A (110) slab of MnFeB$_8$ in #10 (10.0 Å thick layer) was studied in DFT-r2SCAN (remark: doubtful), where its work function equals 5.00 eV.
A (010) slab of Co$_2$AsSb in #8 (5.5 Å thick layer) was studied in DFT-r2SCAN, where its work function equals 4.76 eV.
In the lab, the (111) surface of TiPt3 (Pm-3m) shows a work function of 5.02 eV (single crystal, (111) face, ultraviolet photoelectron spectroscopy). A (111) slab of Cu3Au-type TiPt$_3$ (9.0 Å thick layer) was studied in DFT-r2SCAN, where its work function equals 5.32 eV.
Within DFT-PBEsol, the (010) surface of PtNiGe2 in Pmc21 (17.9 Å film) is found to have a work function of 4.77 eV.
In the lab, Fe (Im-3m) shows a work function of 4.81 eV ((111) face). A (111) slab of Fe in #225 (5.9 Å thick layer) was studied in DFT-PBEsol, where its work function equals 5.27 eV.
Within DFT-HSE06, the (0001) surface of WSiGe in P3212 (11.1 Å film) (remark: doubtful) is found to have a work function of 4.36 eV.
In experiments on the (0001) surface of Co (P63/mmc), the work function is 5.2 eV (single crystal, (0001) face, angle-resolved photoemission). Within PW91, the (0001) surface of hcp Co in P63/mmc (10.1 Å film) is found to have a work function of 4.99 eV.
Within DFT-PBEsol, a (110) slab of MoRu$_2$Al in #225 (4.3 Å thick layer) is found to have a work function of 4.77 eV.